Simulation summary

Formula, Space group, System, Functional, Remark, Theoretical band gap Eg [eV], observed
silver zirconium chloride Ag2ZrCl6, "R-3, No. 148", -, r²SCAN+SOC, -, 2.9, -
strontium hafnium selenide Sr2HfSe4, "Pbam, No. 55", -, RS-DDH+SOC, -, 2.0, -
HfTiSe2Te2, "P3m1, No. 156", -2% biaxial strain in the (0001) plane, rVV10, -, 0.0, -
RbFeSe2, I-4m2, -, hybrid DFT (HSE06), not the ground state; doubtful: it relaxed to a cell whose proportions differ from the given one's by over 8%, 0.8, -
yttrium silicide Y2Si3, "Fdd2, No. 43", on the lattice of Sc2Si3, hybrid DFT (HSE06), -, 0.0, -
Rh-Ag-Li compound Rh4AgLi, "Pmmm, No. 47", +1.2% shear strain between [010] and [001], v2-sregTM, -, 0.0, -
CaGa2S2Te2, "C2, No. 5", -, r²SCAN+D3(BJ)-ATM, -, 2.5, -
SrPdRhGe2, I-4m2, -, hybrid DFT (HSE06), -, 0.0, -
yttrium telluride YTe2, "P4/nmm, No. 129", -, DFT (LDA), -, 0.0, -
Li2CdSiSe4, "I-4, No. 82", -2.4% uniaxial strain along [100], mBJ, -, 3.5, -
2H-WTe2, P63/mmc, -, hybrid DFT (HSE06), -, 1.2, "WTe2 (6-layer polytype, Pmn21): band gap = 0.03 eV (film, doped, 2 layers, 10 K, ARPES)"
magnesium orthogermanate, "Fd-3m, No. 227", -2% biaxial strain in the (001) plane, DD-r²SCANH, -, 7.3, "Mg2GeO4 (spinel, Fd-3m): optical gap = 5.1 eV (film, spectroscopic ellipsometry)"
W-Ru-Al compound WRuAl2, "Ama2, No. 40", -, HSE03+SOC, -, 0.0, -
Ti3TeO5, "P31m, No. 157", -, r²SCAN+D3(BJ)-ATM, -, 1.6, -
GaAlAsSb, "Pmm2, No. 25", -, DFT (LDA), -, 0.2, -
magnesium beryllium nitride MgBe2N2, "P-3m1, No. 164", -, PBE0-1/3, -, 6.8, -
calcium magnesium oxide CaMg7O8, "P3m1, No. 156", -, r²SCAN0+SOC, -, 6.2, -
Cu6SnWSe4S4, Imm2, "+2.4% biaxial strain in the (010) plane, other dimensions held", DD-RSH-CAM, -, 1.8, -
Cu-Sn compound Cu2Sn, "Fd-3m, No. 227", -, hybrid DFT (HSE06), -, 0.0, -
lanthanum cobalt nickel phosphide LaCoNiP2, "I-4m2, No. 119", +2% biaxial strain in the (001) plane, HSE12, doubtful: it relaxed to a cell whose proportions differ from the given one's by over 8%, 0.0, -
AlBAs2, "R3m, No. 160", -2% uniaxial strain along [1-100], hybrid DFT (HSE06), -, 0.9, -
Bi3SbSeTe5, "Cm, No. 8", -, HSE06+D3(BJ), -, 0.6, -
zirconium disulfide, "P63mc, No. 186", -1.5% biaxial strain in the (0001) plane, rev-vdW-DF2, -, 0.9, "unstrained ZrS2 (P-3m1): band gap = 1.78 eV (single crystal, optical absorption)"
K3TeH, "Pm-3m, No. 221", -, GLLB-SC, -, 6.1, -
MgCdZn2O4, I-4m2, -, LDA (VWN), -, 0.3, -
ordered In2Se2.5S0.5, "Cm, No. 8", "+2.4% uniaxial strain along [010], other dimensions held", r²SCANh, -, 1.3, -
VCo, P21/m, -, hybrid DFT (HSE06), -, 0.0, -
magnesium titanium nitride MgTi3N, "Pm-3m, No. 221", -, HISS+SOC, -, 0.0, -
InGaAl2Sb4, P-4m2, -, DFT (r2SCAN), -, 0.8, -
magnesium zinc telluride Mg5ZnTe6, "P-31m, No. 162", -2% uniaxial strain along [0001], DFT (PBEsol), -, 0.0, -
ordered MgS0.5Te0.5, "P3m1, No. 156", -, r²SCAN0, -, 3.4, -
Mg2CdHgS2Se2, Pmm2, -1.5% biaxial strain in the (010) plane, DD-r²SCANH+SOC, -, 2.5, -